Q: What does PBE give for Fe5CuSe6 (R-3) (+1.5% biaxial strain in the (0001) plane)?
A: The length of lattice vector a is 6.700 angstrom, the unit cell dimension c is 15.24 angstrom, the density ρ is 6.865 g/cm3, the mean distance to the closest neighbouring atom is 2.479 angstrom, the min. Fe–1NN distance is 2.406 angstrom and the longest Fe–neighbour distance in the first coordination sphere is 2.621 angstrom.

Q: What does PBEsol give for tetragonal KO₆ScTi₂ (I4̄2m, #121) (at 3 GPa)?
A: The length of lattice vector a is 5.254 angstrom, the unit cell dimension c is 7.775 angstrom, the density ρ is 4.267 g/cm3, the mean distance to the closest neighbouring atom is 2.031 angstrom, the min. O–1NN distance is 1.944 angstrom and the longest O–neighbour distance in the first coordination sphere is 2.125 angstrom.

Task: estimate the PBEsol result for monoclinic Ag₂Al₃Co₂In₃ (Pm, #6) (-4.5% biaxial strain in the (001) plane).
Answer: length of lattice vector a 5.043 angstrom, unit-cell edge length b 3.986 angstrom, unit cell dimension c 8.414 angstrom, density ρ 7.455 g/cm3, mean distance to the closest neighbouring atom 2.482 angstrom and min. Al–1NN distance 2.372 angstrom

Task: estimate the PBEsol result for rhombohedral GeSi (R3, #146).
Answer: length of lattice vector a 6.775 angstrom, unit cell dimension c 19.39 angstrom, density ρ 3.905 g/cm3, mean distance to the closest neighbouring atom 2.389 angstrom and d_min(Si–any atom) 2.364 angstrom

Task: estimate the PBE result for tetragonal CuInO₂ (copper indium oxide) (P4mm, #99).
Answer: length of lattice vector a 4.012 angstrom, density ρ 6.536 g/cm3 and mean distance to the closest neighbouring atom 2.077 angstrom

Task: estimate the PBE result for hexagonal C₂NbTa (P6̄m2, #187).
Answer: length of lattice vector a 3.108 angstrom, unit cell dimension c 5.353 angstrom, density ρ 11.04 g/cm3 and mean distance to the closest neighbouring atom 2.239 angstrom

Q: What does PBE+U give for monoclinic Li₅Mn₅Ni₂O₁₂ (C2, #5)?
A: The length of lattice vector a is 5.174 angstrom, the unit-cell edge length b is 8.968 angstrom, the unit cell dimension c is 9.839 angstrom and the lattice angle β of the conventional cell is 100.6 deg.

Task: estimate the PBE+U result for cubic AuCs₂F₆Mn (Fm3̄m, #225).
Answer: length of lattice vector a 8.956 angstrom

Task: estimate the PBE result for NiAs-type molybdenum mononitride.
Answer: length of lattice vector a 2.858 angstrom, unit cell dimension c 5.696 angstrom, density ρ 9.062 g/cm3, mean distance to the closest neighbouring atom 2.180 angstrom, min. Mo–1NN distance 2.180 angstrom and longest Mo–neighbour distance in the first coordination sphere 2.180 angstrom
Experiment gives MoN (hexagonal) a density of 9.2 g/cm³ (298 K).

Q: What does PBEsol give for hexagonal lanthanum chloride?
A: The length of lattice vector a is 7.429 angstrom, the unit cell dimension c is 4.312 angstrom, the density ρ is 3.952 g/cm3 and the mean distance to the closest neighbouring atom is 2.916 angstrom.
As measured, LaCl3 (P63/m) has a = 7.478, c = 4.375 Å and a density of 3.858 g/cm³.

Q: What does PBE give for In2Ga5AlN8 (P3m1) (+1.6% biaxial strain in the (0001) plane)?
A: The length of lattice vector a is 3.344 angstrom, the unit cell dimension c is 21.41 angstrom, the density ρ is 5.747 g/cm3, the mean distance to the closest neighbouring atom is 1.983 angstrom, the min. Al–1NN distance is 1.883 angstrom and the longest Al–neighbour distance in the first coordination sphere is 2.004 angstrom.

Q: What does PBEsol give for W3Hf5Si6Ge2 (Pmm2)?
A: The length of lattice vector a is 3.210 angstrom, the unit-cell edge length b is 8.104 angstrom, the unit cell dimension c is 10.14 angstrom, the density ρ is 11.07 g/cm3, the mean distance to the closest neighbouring atom is 2.636 angstrom and the min. Ge–1NN distance is 2.598 angstrom.

Task: estimate the PBEsol result for monoclinic GeO₆Te₂ (P2₁/c, #14).
Answer: length of lattice vector a 5.243 angstrom, unit-cell edge length b 6.858 angstrom, unit cell dimension c 8.914 angstrom, density ρ 5.324 g/cm3, mean distance to the closest neighbouring atom 1.897 angstrom and lattice angle β of the conventional cell 124.4 deg

Q: What does PBEsol give for monoclinic Cd₃GeIn₂O₈ (Cm, #8)?
A: The length of lattice vector a is 18.15 angstrom, the unit-cell edge length b is 3.378 angstrom, the unit cell dimension c is 6.241 angstrom, the density ρ is 6.705 g/cm3, the mean distance to the closest neighbouring atom is 2.041 angstrom and the lattice angle β of the conventional cell is 96.66 deg.

Q: What does PBE give for Ta3NbC4 (Pmm2)?
A: The length of lattice vector a is 3.054 angstrom, the unit-cell edge length b is 5.755 angstrom, the unit cell dimension c is 5.293 angstrom, the density ρ is 12.20 g/cm3, the mean distance to the closest neighbouring atom is 2.273 angstrom and the min. Nb–1NN distance is 2.281 angstrom.

Q: What does PBE+D3(BJ) give for WMo3S3Se5 (P3m1)?
A: The length of lattice vector a is 3.227 angstrom, the unit cell dimension c is 24.95 angstrom, the density ρ is 7.104 g/cm3, the mean distance to the closest neighbouring atom is 2.477 angstrom, the min. Mo–1NN distance is 2.409 angstrom and the longest Mo–neighbour distance in the first coordination sphere is 2.524 angstrom.

Task: estimate the r2SCAN result for monoclinic As₅In₈P₃ (Pm, #6) (Pm order with 46% unlike pairs).
Answer: length of lattice vector a 7.384 angstrom, unit-cell edge length b 4.266 angstrom, unit cell dimension c 14.15 angstrom, density ρ 5.245 g/cm3, mean distance to the closest neighbouring atom 2.590 angstrom and lattice angle β of the conventional cell 100.1 deg

Task: estimate the PBEsol result for monoclinic GeO₈Si₃ (C2/m, #12) (-1% biaxial strain in the (100) plane).
Answer: length of lattice vector a 8.572 angstrom, unit-cell edge length b 5.419 angstrom, unit cell dimension c 4.213 angstrom, density ρ 4.835 g/cm3, mean distance to the closest neighbouring atom 1.770 angstrom and min. Ge–1NN distance 1.850 angstrom

Q: What does r2SCAN give for MnP-type NiSi (Pnma) (at 8 GPa)?
A: The length of lattice vector a is 5.053 angstrom, the unit-cell edge length b is 3.313 angstrom, the unit cell dimension c is 5.455 angstrom, the density ρ is 6.312 g/cm3, the mean distance to the closest neighbouring atom is 2.242 angstrom and the min. Si–1NN distance is 2.242 angstrom.
In experiments on NiSi (Pnma), a = 5.15, b = 3.35, c = 5.6 Å (powder, X-ray diffraction, on the paper's own axes). In experiments on NiSi (Pnma) at ambient pressure, the density is 5.99 g/cm³.

Task: estimate the PBEsol result for orthorhombic BiO₆Sr₂Ta (Pmm2, #25) (at 2 GPa).
Answer: length of lattice vector a 3.957 angstrom, unit-cell edge length b 7.698 angstrom, unit cell dimension c 5.301 angstrom, density ρ 6.799 g/cm3, mean distance to the closest neighbouring atom 2.084 angstrom and min. Sr–1NN distance 2.368 angstrom

Q: What does PBE give for monoclinic AlGa₃O₆ (Cm, #8) (at 2.5 GPa)?
A: The length of lattice vector a is 12.23 angstrom, the unit-cell edge length b is 3.026 angstrom, the unit cell dimension c is 5.814 angstrom, the density ρ is 5.285 g/cm3, the mean distance to the closest neighbouring atom is 1.870 angstrom and the min. Ga–1NN distance is 1.847 angstrom.

Task: estimate the PBE result for trigonal HfMoN₂ (P3̄m1, #164).
Answer: length of lattice vector a 2.962 angstrom, unit cell dimension c 5.807 angstrom, density ρ 11.38 g/cm3, mean distance to the closest neighbouring atom 2.230 angstrom, min. Mo–1NN distance 2.217 angstrom and longest Mo–neighbour distance in the first coordination sphere 2.217 angstrom

Q: What does PBEsol give for tetragonal CN₂Nb₂Zr (I4/mmm, #139)?
A: The length of lattice vector a is 3.171 angstrom, the unit cell dimension c is 13.32 angstrom, the density ρ is 7.862 g/cm3, the mean distance to the closest neighbouring atom is 2.198 angstrom, the min. N–1NN distance is 2.234 angstrom and the longest N–neighbour distance in the first coordination sphere is 2.267 angstrom.

Q: What does r2SCAN give for hexagonal Co₃Ge₂SiTi₃ (P6̄, #174) (+1.2% uniaxial strain along [1-100])?
A: The length of lattice vector a is 6.108 angstrom, the unit cell dimension c is 3.732 angstrom, the density ρ is 6.850 g/cm3, the mean distance to the closest neighbouring atom is 2.408 angstrom, the min. Si–1NN distance is 2.297 angstrom and the longest Si–neighbour distance in the first coordination sphere is 2.573 angstrom.